Simulation summary

CuLi2Ge (F-43m, No. 216) was studied in DFT (PBEsol), where its elastic stiffness constant C44 equals 74.14 GPa, its Poisson's ratio from the Hill-averaged bulk and shear moduli equals 0.216, its polycrystalline P-wave velocity equals 5.160 km/s, its aggregate shear-wave velocity VS equals 3.104 km/s and its θD^el equals 437.8 K.

MoTiC (I4_1md, No. 109) was studied in PET-OMat-S (machine-learned potential), where its elastic stiffness constant C44 equals 50.55 GPa, its Poisson's ratio from the Hill-averaged bulk and shear moduli equals 0.377, its polycrystalline P-wave velocity equals 6.344 km/s, its aggregate shear-wave velocity VS equals 2.817 km/s and its θD^el equals 403.2 K.

Within r2SCAN meta-GGA, PdTe2 (palladium ditelluride) (P-3m1, No. 164) is found to have a resistivity–mean free path product in the basal plane of 13.38 10⁻¹⁶ Ω m² and a product of resistivity and electron mean free path along the c direction of 15.31 10⁻¹⁶ Ω m².

Within DFT (PBEsol), rocksalt rubidium fluoride (Fm-3m, No. 225) is found to have a cell volume per atom of 22.1 Å^3/atom. In experiments on RbF (Fm-3m), the volume is 22.43 Å³/atom (diffraction).

SrCu2Si2 (I4/mmm) was studied in PET-OMAD-S (machine-learned potential), where its cell volume per atom equals 16.8 Å^3/atom. In the lab, it shows a volume of 17.64 Å³/atom (diffraction).

CdMgSe2 (P3m1, No. 156) (on the lattice of MgZnSe2) was studied in HSE06@PBE, where its calculated direct band gap equals 2.573 eV.

Within r2SCAN meta-GGA, Mg2ZnN2 (P-3m1, No. 164) is found to have a me* of 0.15 mₑ.

Within PET-OMAD-S (machine-learned potential), C (carbon) (Fd-3m, No. 227) (at 12 GPa) (remark: without LO-TO splitting) is found to have a maximum zone-center phonon frequency (no LO-TO splitting) of 1312 1/cm. In the lab, C (diamond, Fd-3m) at ambient pressure shows a highest zone-centre phonon of 1332 cm⁻¹ (single crystal, T2g, Raman).

PtRe (Pmma, No. 51) was studied in PET-OMAD-S (machine-learned potential) (remark: without LO-TO splitting), where its maximum zone-center phonon frequency (no LO-TO splitting) equals 181 1/cm.

Within PET-OMat-S (machine-learned potential), w-boron nitride (P6_3mc, No. 186) (-0.8% biaxial strain in the (11-20) plane) is found to have a cell volume per atom of 5.9 Å^3/atom. Experiment gives unstrained BN (F-43m) a volume of 5.91 Å³/atom (diffraction).

Within LDA (VWN), HfSiC2 (P3m1, No. 156) (-0.8% uniaxial strain along [1-100]) is found to have a calculated direct band gap of 1.198 eV.

beta-tin (I4_1/amd, No. 141) was studied in r2SCAN meta-GGA, where its resistivity–mean free path product in the basal plane equals 8.310 10⁻¹⁶ Ω m² and its product of resistivity and electron mean free path along the c direction equals 9.193 10⁻¹⁶ Ω m².

AgTi2 (I4/mmm, No. 139) was studied in DFT (PBEsol), where its electronic DOS in a window of about ±0.2 eV centered on the Fermi energy equals 0.757 states/eV per atom, its average vF equals 3.158 10⁵ m/s, its unscreened plasma energy averaged over polarisation directions equals 4.043 eV, its unscreened plasma energy in the basal plane equals 3.767 eV, its c-axis Drude plasma frequency equals 4.544 eV and its orientationally averaged ρλ figure of merit equals 12.58 10⁻¹⁶ Ω m².

Within PET-MAD-S 1.6 (machine-learned potential), Al2WHf3C2 (P3m1, No. 156) is found to have a G_VRH of 116.1 GPa, a Young's modulus (Voigt–Reuss–Hill average) of 276.4 GPa, an elastic stiffness constant C11 of 297.8 GPa, an elastic stiffness constant C12 of 62.97 GPa, an elastic stiffness constant C13 of 85.52 GPa and an elastic stiffness constant C33 of 274.0 GPa.

rock-salt TaC (Fm-3m) was studied in DFT (PBE), where its cell volume per atom equals 11.2 Å^3/atom. Experiment gives TaC (Fm-3m) a volume of 11.04 Å³/atom (diffraction).

AlTi3Ru4 (Im-3m, No. 229) was studied in r2SCAN meta-GGA, where its formation energy from the elements equals -0.87 eV atom⁻¹.

Within WC, MgAgSb (magnesium silver antimonide) (F-43m, No. 216) (at 6 GPa) is found to have an electronic DOS in a window of about ±0.2 eV centered on the Fermi energy of 0.141 states/eV per atom.

GeC (germanium carbide) (R-3m, No. 166) (+2% uniaxial strain along [1-100]) was studied in r2SCAN+D3(BJ) (remark: doubtful), where its me* equals 0.30 mₑ.

Within DFT (PBEsol), gamma-titanium aluminide (P4/mmm, No. 123) (at 8 GPa) (remark: without LO-TO splitting) is found to have a maximum zone-center phonon frequency (no LO-TO splitting) of 347 1/cm.

Within DFT-LDA, AlGaN2 (P4/mmm, No. 123) is found to have a cell volume per atom of 8.7 Å^3/atom.

zincblende zinc sulphide (F-43m, No. 216) (at 12 GPa) was studied in PBEsol+D3 (remark: doubtful), where its me* equals 0.19 mₑ. In experiments on ZnS (zincblende, F-43m) at ambient pressure, the electron mass is 0.34 m_e (average mass at zone centre).

Within r2SCAN meta-GGA, beta-W-type InNb3 is found to have a cell volume per atom of 18.7 Å^3/atom. When it is measured, the volume is 18.64 Å³/atom (diffraction).

TiS (P4/nmm) (on the lattice of ZrS) was studied in DFT (PBEsol), where its average nearest-neighbor distance equals 2.448 Å and its average of the 6 shortest interatomic distances from the Ti site equals 2.617 Å.

TiSiC2 (P3m1, No. 156) (-1% uniaxial strain along [0001]) was studied in DFT-LDA, where its me* equals 0.23 mₑ.